Simulation summary

ZnGaAlSe$_{4}$ [I-4]
functional: LDA
remark: without LO-TO splitting
highest optical phonon frequency at Γ: 375 1/cm

rutile WO$_{2}$
functional: PBEsol
remark: doubtful: it includes the strain energy of another functional's geometry
heat of formation: -1.96 eV per atom
experimental value: WO2 (P21/c): formation enthalpy -137 kcal/mol

wurtzite H$_{4}$NF, (0001)-plane biaxial strain: +1%
functional: PET-OMat-S (machine-learned potential)
atomic volume: 10.3 Å3/atom
experimental value: unstrained H4NF (P63mc): volume 10.17 Å³/atom (diffraction)

SrLaInO$_{4}$ [I4mm]
functional: RPBE
electron effective mass m*: 0.39 m0

ordered Hf$_{0.5}$Zr$_{0.25}$Ti$_{0.25}$S$_{0.5}$Se$_{1.5}$ [Cm]
functional: r2SCAN+D3(BJ)
atomic volume: 23.8 Å3/atom

Co4NiSi10 [Immm]
functional: PET-OMat-S (machine-learned potential)
frequency of the lowest Γ-point optical mode (negative values denote imaginary frequencies): 101.1 1/cm

PtCoSi2 [P4/mmm]
functional: r2SCAN
density of states N(E) averaged over approximately E$_{F}$ ± 0.2 eV: 0.539 states/eV per atom
Fermi-surface average of v$_{F}$: 5.544 10⁵ m/s

Ge$_{2}$CO$_{2}$ [I-4m2], (001)-plane biaxial strain: +0.5%
functional: PBE+D3(BJ)
strain perpendicular to the (001) plane: -0.787 %

MgMnOSe [Pm], ε$_{biax}$ = +2% in the (010) plane, all other strains zero
functional: PBE
magnetic moment per atom: 0.00 Bohr magnetons per atom

Bi$_{3}$ScSe$_{3}$Te$_{3}$, freestanding sheet
functional: WC
remark: doubtful
E$_{vac}$ − E$_{CBM}$: 5.11 eV

AgCuAl [P3m1]
functional: PBEsol
⟨ρλ⟩ (orientational average): 9.037 10⁻¹⁶ Ω m²
product of resistivity and electron mean free path in the ab plane: 8.956 10⁻¹⁶ Ω m²
ρλ along the c-axis: 9.204 10⁻¹⁶ Ω m²
Poisson's ratio (Hill): 0.354
longitudinal sound velocity v$_{l}$ (polycrystalline): 4.775 km/s
transverse wave speed c$_{T}$ in a polycrystalline solid: 2.272 km/s

ordered PbZr$_{0.5}$Ti$_{0.5}$O$_{3}$ [P4/mmm]
functional: revPBE
remark: doubtful
hole effective mass m$_{h}$* harmonically averaged over directions: 1.701 m0